r2SCAN+rVV10 gives ordered FrCdBr₀.₅Cl₂.₅ [Amm2] a hole mass (harmonic mean over directions) of 1.164 m_e. PBEsol+DMFT gives LuCoIrGe2 [I-4m2] a largest lasting moment of a d shell in the paramagnet of 0.147 μB, a largest instantaneous moment of a d shell of 1.405 μB and a mass enhancement of the quasiparticles of 1.178. HSE predicts that isoferroplatinum (FePt₃) (-0.8% isotropic strain within the (001) plane) (remark: not the ground state) has a volume of 14.6 Å³ per atom. In experiments on unstrained FePt3 (Pm-3m), the volume is 14.42 Å³/atom (diffraction). r²SCAN gives Cs₂SeI₄ [I4/mmm] (+2.4% isotropic strain within the (001) plane) an energy relative to the unstrained cell of 2.141 meV/atom and a mean in-plane stress, positive in tension of 0.251 GPa.